formula & symmetry & theory & remark & result & measured \\
\hline
CsRbPb2I6 & Fm-3m, cubic & HSEsol & - & energy of formation -1.05 eV per atom & - \\
NaSiON & Pca21 & r²SCAN & - & net moment 0.00 μB per atom & - \\
Cs2Cu3CdSe4 & P4_2/mcm, tetragonal & r²SCAN & - & density 5.71 g/cm³; energy above competing phases 36 meV/atom; cohesive energy 3.14 eV/atom; states at Fermi level 0.51 per eV per atom & - \\
Sm2Pt2Hg & P4/mbm & r²SCAN & 4f levels left out & calculated band gap 0.00 eV & - \\
WC-type VN & P-6m2 & derived from r²SCAN and from the RPA on formation and cohesion (on PBE's orbitals) & - & correction by the RPA to the formation energy 0.19 eV per atom & - \\
CdBi2 & I4_122, tetragonal & r²SCAN & - & energy of formation 0.04 eV per atom & - \\
KCrO2 (potassium chromite) & R3m, rhombohedral & r²SCAN & - & volume 12.0 Å³ per atom & KCrO2 (R-3m): volume 11.97 Å³/atom (diffraction) \\
Y2CdO2Br4 & P2_1/m, monoclinic & r²SCAN & - & bulk modulus 27 GPa & - \\